Simulation summary

- TiZr2N3 in P-3m1: MACE-MPA-0 (machine-learned potential) volume 11.4 Å³/atom
- TiNbCN in P3m1: PET-OMat-S (machine-learned potential) volume 11.0 Å³/atom
- InBPSb in P3m1: rSCAN volume 21.7 Å³/atom
- TaZrCN in P4/mmm: DFT (PBEsol) volume 11.4 Å³/atom
- MoNbTi2N4 in Cmmm: DFT (PBEsol) volume 9.8 Å³/atom
- half-Heusler NiScSb, -2.4% uniaxial strain along [001]: WC volume 18.1 Å³/atom
- Y2C in R-3m, +4.5% biaxial strain in the (0001) plane: DFT (LDA) volume 23.1 Å³/atom [experiment: unstrained Y2C (R-3m): volume 22.71 Å³/atom (diffraction)]
- MoNbCSi in P3m1: MACE-MPA-0 (machine-learned potential) volume 13.0 Å³/atom
- A15 AuTa3 in Pm-3n: DFT (LDA) volume 16.8 Å³/atom [experiment: volume 17.78 Å³/atom (diffraction)]
- NiTa3 in Pm-3m: DFT (PBEsol) volume 16.0 Å³/atom
- TiSiC2 in P3m1, +1% uniaxial strain along [0001]: PET-OMAD-S (machine-learned potential) volume 11.6 Å³/atom
- B2 PdIn: optB86b-vdW volume 17.6 Å³/atom